Q: What does r2SCAN meta-GGA give for L12 HfPt3 (Pm-3m)?
A: The theoretical electronic band gap is 0.00 eV.

Q: What does r²SCAN+U give for NiO(OH) (nickel oxide hydroxide) (Pnma)?
A: The max. atomic moment is 1.06 Bohr magnetons, the magnetisation μ0M is 0.38 T, the abs((N_↑ − N_↓)/(N_↑ + N_↓)) at EF is 100 % and the energetic preference for ferromagnetism over the lowest-lying alternative ordering is 12 meV per magnetic atom.

Task: estimate the r2SCAN meta-GGA result for Ga2Al5 (P-3m1).
Answer: modulus of elasticity in shear 35.6 GPa and E 93.5 GPa

Task: estimate the r2SCAN meta-GGA result for FePd3 (Pmmn).
Answer: cell volume per atom 14.4 Å^3/atom

Task: estimate the HSE06+D3 result for SnO2 (tin dioxide) (Pbca).
Answer: cell volume per atom 10.6 Å^3/atom
Experimentally, SnO2 (P42/mnm) has a volume of 11.92 Å³/atom (diffraction).

Task: estimate the HSE06 hybrid DFT result for Ca3Cr2O8 (calcium chromate(V)) (C2/c).
Answer: theoretical smallest direct gap 2.44 eV and calculated density 3.58 g cm⁻³

Q: What does r²SCAN with independent particles and HSE06's gap, at long wavelengths give for LiMg11HgAu5Al6O24 (P2/m)?
A: The static birefringence Δn (IPA) is 0.275 and the zero-frequency IPA refractive index n(0) is 2.23.

Q: What does r²SCAN+rVV10 give for CdSe2 (Pnnm)?
A: The E_f is -0.43 eV atom⁻¹.

Q: What does DD-RSH-CAM with spin-orbit coupling give for K2BeSe2 (Ibam)?
A: The theoretical smallest vertical gap relative to the band gap Eg, both from DD-RSH-CAM is 0.10 eV.

Q: What does revTPSS give for Fe3Rh (Fm-3m)?
A: The calculated density is 9.19 g cm⁻³ and the DOS at EF is 0.54 per eV per atom.

Task: estimate the r²SCAN+rVV10 result for Cu2TiTe3 (C2221).
Answer: E_f -0.36 eV atom⁻¹

Q: What does r2SCAN meta-GGA give for V3P2S (P63/mmc)?
A: The calculated density is 4.81 g cm⁻³, the energy relative to competing phases is 64 meV per atom, the cohesive energy (E_coh) is 4.94 eV atom⁻¹ and the DOS at EF is 0.37 per eV per atom.

Q: What does r²SCAN+rVV10 give for YZr4N4 (I4/m)?
A: The net spin moment is 0.00 μ_B/atom.

Q: What does Ziman's formula (on r²SCAN's electron-phonon coupling, with PBEsol's spin-orbit correction) give for HfZrAl6 (P4/mmm) (spin-orbit: if heavy)?
A: The temperature coefficient of the phonon-limited resistivity at 300 K (r2SCAN, with any spin-orbit correction) is 0.395 % per K.

Q: What does r2SCAN meta-GGA give for Hf3Rh2Pd5Ag10 (P4/mmm)?
A: The E_f is -0.41 eV atom⁻¹.

Q: What does r²SCAN+rVV10 give for BiAsO4 (C2/c)?
A: The theoretical electronic band gap is 2.93 eV.